Compound & Space group & Case & Method & Remark & Result & experimental value \\
\hline
AlI2Pd4Ru & - & two-dimensional structure, +2% biaxial strain in its plane & GGA-PBEsol & - & density of electronic states g(E) within roughly 0.2 eV on either side of the Fermi level 0.946 states/eV per atom; strain energy 6.341 meV atom⁻¹; average in-plane stress (tensile positive) 2.226 N/m & - \\
Al7As4GaSb4 & Cm & - & PBEsol+D3 & - & calculated band gap 0.46 eV & - \\
PtTi & P2_13 & - & r²SCAN & - & density of electronic states g(E) within roughly 0.2 eV on either side of the Fermi level 1.052 states/eV per atom & - \\
wurtzite AlN & - & at 6 GPa & r2SCAN+D4 & - & lowest zone-center optical phonon frequency (negative if imaginary) 249.9 cm-1; average ε∞ 4.149; direction-averaged n(0) 2.037; Δn (ne − no) 0.048 & AlN (P63mc) at ambient pressure: electronic permittivity 4.6, refractive index 2.15 (infrared) \\
AlO3Y & R-3c & +3% biaxial strain in the (0001) plane, other dimensions held & GGA-PBE & - & calculated minimum direct band gap 4.614 eV & - \\
InGaP2 & P3m1 & - & PBE+D3(BJ) & - & mean atomic volume 23.1 Å3/atom & - \\
AuCl6Cs2Na & I4/mmm & - & HSE06@PBE & - & calculated band gap 2.34 eV & - \\
Hf5TaN6 & Amm2 & +0.8% biaxial strain in the (001) plane & GGA-PBE & - & longest Hf–X distance (X = first-shell neighbor) 2.301 Å; perpendicular strain ε⊥ along the (001) normal -0.423 % & - \\
AlAs2In2Sb & Imm2 & -3% uniaxial strain along [001] & GGA-PBEsol & - & mean atomic volume 28.2 Å3/atom & - \\
CaIn2 & Fd-3m & - & DFT-LDA & - & mean atomic volume 25.0 Å3/atom & - \\
AsCrNi & P-62m & -1.2% biaxial strain in the (0001) plane & GGA-PBE & - & spin polarization near EF 46.56 %; largest local spin magnetic moment μ_spin 2.752 μB; mean in-plane stress (negative in compression) -2.406 GPa & unstrained AsCrNi (P-62m): ordered moment 1.25 μB (powder, for Cr, neutron diffraction) \\
NbO8V3 & Cmmm & +2.25% shear strain between [001] and [010] & GGA-PBEsol & - & density of electronic states g(E) within roughly 0.4 eV on either side of the Fermi level 0.445 states/eV per atom; spin polarization near EF 80.93 %; largest local spin magnetic moment μ_spin 1.022 μB; strain energy 2.054 meV atom⁻¹; shear stress 2.864 GPa & - \\
GeBi2Te4 & - & sheet, -0.5% uniaxial strain in its plane, at right angles to a shortest lattice vector & GGA-PBE & - & strain energy 0.149 meV atom⁻¹; uniaxial stress (tension positive) -0.354 N/m & - \\
YIn2N3 & Immm & - & GGA-PBE & - & mean atomic volume 13.6 Å3/atom & - \\
Hf2ZrTiS8 & P2/m & +4.5% uniaxial strain along [010] & HSE & - & calculated band gap 1.14 eV & - \\
SnGeHfZrO6 & R3m & - & GGA-PBE & - & orientationally averaged effective hole mass (harmonic average) 1.203 m₀ & - \\
AgS2Sb & R3m & - & r²SCAN & without LO-TO splitting & highest-frequency Γ mode without LO–TO splitting 316 cm-1 & - \\
GeSi7W4 & Pm & +1.6% biaxial strain in the (001) plane, other dimensions held & GGA-PBE & - & density of electronic states g(E) within roughly 0.4 eV on either side of the Fermi level 0.170 states/eV per atom; strain energy 11.58 meV atom⁻¹; mean in-plane stress (negative in compression) 8.134 GPa & - \\
Ge3Si & P-4m2 & - & DFT-LDA & - & formation energy 0.01 eV per atom & - \\
C4GeSi5 & I-4 & +0.5% biaxial strain in the (001) plane & GGA-PBE & without LO-TO splitting & highest-frequency Γ mode without LO–TO splitting 742 cm-1 & - \\
BrPTi & P3m1 & - & PBE+D3(BJ) & - & lattice constant a 3.491 Å; c lattice constant 5.893 Å; calculated density 4.239 g cm⁻³; avg. NN distance rNN 2.483 Å; shortest Ti nearest-neighbour distance 2.382 Å; longest Ti–X distance (X = first-shell neighbor) 2.683 Å & - \\
O3ScY & P3m1 & - & MACE-MPA-0 (machine-learned potential) & - & mean atomic volume 12.7 Å3/atom & - \\
AsClGaIn & R3m & - & r²SCAN & - & calculated minimum direct band gap 1.497 eV & - \\
Ag2GePbTe4 & Ama2 & - & MACE-MPA-0 (machine-learned potential) & without LO-TO splitting & highest-frequency Γ mode without LO–TO splitting 197 cm-1 & - \\
Al2BiO6Sc & P-3m1 & - & PET-OMat-S (machine-learned potential) & - & C44 116.6 GPa & - \\
Ba3CaTa2O9 & P-3m1 & - & GGA-PBEsol & - & electron effective mass m* 0.61 m₀ & - \\
AgF2 & - & two-dimensional structure & r²SCAN & - & vacuum work function 7.24 eV & - \\
Cu4ScY3 & Im-3m & +1% biaxial strain in the (111) plane & r²SCAN & - & mean atomic volume 20.1 Å3/atom & - \\
LaLuO8Ta2 & C2 & +2% biaxial strain in the (001) plane & GGA-PBE & doubtful & electron effective mass m* 1.71 m₀ & - \\
Al4MgO8Zn & F-43m & at 10 GPa & GGA-PBE & doubtful & orientationally averaged effective hole mass (harmonic average) 1.100 m₀ & - \\
CdHgTe2 & Cm & - & Stillinger-Weber (force field) & - & B0 42 GPa & - \\
YCuTe2 & P3m1 & -1.2% biaxial strain in the (10-10) plane & PET-MAD-S 1.6+D3(BJ) (machine-learned potential) & - & strain energy 2.481 meV atom⁻¹; mean in-plane stress (negative in compression) -1.210 GPa & - \\